First-principles data

## O7 Sc2 Ti2 (C2/m)
r2SCAN+rVV10 results
calculated density: 3.46 g/cm^3
formation energy ΔE_cp relative to the most competing phases: 25 meV atom⁻¹
cohesive energy per atom: 7.07 eV per atom

## Ge1 In2 Mg1 N4 (Pc)
HSE06+D3 results
volume per atom: 13.1 Å³ per atom

## Ga2TeS2 (Cc)
DFT-r2SCAN results
ionisation energy of a hydrogen-like donor: 25.7 meV
orbit radius of a donor electron in the hydrogenic model: 25.0 angstrom
static permittivity ε_s in the screened Coulomb potential of a point charge: 11.2

## Cr1 O48 Sc23 Y8 (P2)
DFT-r2SCAN results
bulk modulus: 176 GPa

## Ag2 Cd1 O4 Si1 (I-4), (213) surface plane
DFT-r2SCAN results
surface formation energy: 0.67 J m⁻²

## Zr2Se (P63/mmc), (0001) surface
DFT-r2SCAN results
surface formation energy: 1.28 J m⁻²

## Cu1 Ge4 Zr2 (Cmcm), (010) surface plane
DFT-r2SCAN results
electron work function: 4.22 eV

## nickel stannate (NiSnO3) (R-3), (0001) surface plane
r2SCAN+U results
E_vac − E_VBM: 5.98 eV

## K1 O6 Ta1 W1 (Ima2), (011) surface plane
DFT-r2SCAN results
remark: may be polar
surface formation energy: 0.91 J m⁻²

## O3-NaRhO2 (R-3m)
DFT-r2SCAN results
bulk modulus: 135 GPa

## N2 Sc1 Ti2 (Immm)
r2SCAN+rVV10 results
volume per atom: 12.2 Å³ per atom

## As1 Cu1 Ge1 Te1 (R3m)
HSE06+D3 results
volume per atom: 23.5 Å³ per atom

## Cu2 Mg1 S4 Si1 (Pmn2_1)
a calculation of effective masses (r2SCAN on HSE06+D3's structure, without spin-orbit coupling) results
magnitude of the exchange splitting of the conduction band edge: 0.00 eV
interband spacing to the next-higher band at the electron band edge: 0.43 eV
closest approach in energy of the top valence band to the next lower band around the VBM: 0.10 eV
lowest hole effective mass in any crystal direction: 0.62 m0
highest hole effective mass in any crystal direction: 3.83 m0
abs(E_v↑ − E_v↓): 0.00 eV

## dititanium carbide (Ti2C) (Fd-3m), (111) surface plane
r2SCAN+rVV10 results
electron work function: 4.68 eV

## La3Ac (I4/mmm), (001) surface
DFT-r2SCAN results
surface formation energy: 0.70 J m⁻²

## double perovskite lanthanum zinc titanate
HSEsol results
calculated bandgap: 4.71 eV
lab value: band gap = 3.9 eV (powder, diffuse reflectance)

## BaZn2(PO4)2 (P21/c)
DFT-HSE06 results
calculated bandgap: 6.12 eV

## Ga2 O1 Sc6 (Fm-3m)
DFT-r2SCAN results
magnetic moment: 0.41 μB/atom

## BaCu3Se3 (Pm-3n)
r2SCAN+rVV10 results
modulus of rigidity: 7 GPa
modulus of elasticity: 21 GPa

## potassium triselenide (K2Se3) (Cmc2_1)
r2SCAN+rVV10 results
volume per atom: 29.9 Å³ per atom
lab value: volume = 30.89 Å³/atom (diffraction)

## Eu1 In2 (P6_3/mmc), (0001) surface plane
DFT-r2SCAN results
surface formation energy: 0.82 J m⁻²

## Cu1 Sb1 Se1 (Pmn2_1), (120) surface plane
DFT-r2SCAN results
surface formation energy: 0.37 J m⁻²

## As3 Sc4 Te1 (Cmmm), C_i
DFT-r2SCAN results
binding energy for single-C insertion: -3.17 eV
ΔV on adding one C atom: 13.4 Å³
net spin moment change of the simulation cell after inserting one carbon atom: 0.00 μB

## Mo1 Ni16 O48 Sn15 (P1)
r2SCAN+U results
bulk modulus: 183 GPa